DFT results

| Compound | Symmetry | System | Theory | Result | experiment |
|---|---|---|---|---|---|
| NbVC<sub>2</sub> | P-6m2 | - | PBEsol | density of states within about 0.2 eV of the Fermi energy 0.488 states/eV per atom; average v<sub>F</sub> 4.353 10⁵ m/s | - |
| GeBiSbTe4 | R3m | - | rev-vdW-DF2 | theoretical widest gap in the density of states around E<sub>F</sub> 0.354 eV; theoretical HOMO-LUMO energy gap ΔE<sub>HL</sub> 0.354 eV | GeBiSbTe4 (trigonal, R-3m): band gap 0.2 eV |
| 4H-lead(II) iodide | P6<sub>3</sub>mc | - | LDA (VWN) | theoretical direct band gap 2.018 eV | PbI2 (P63mc): band gap 2.39 eV (film, differential reflectance) |
| 2H-tungsten ditelluride | - | two-dimensional (2D) nanosheet, 1-layer | vdW-DF-cx | ionization potential (IP) 4.8 eV | - |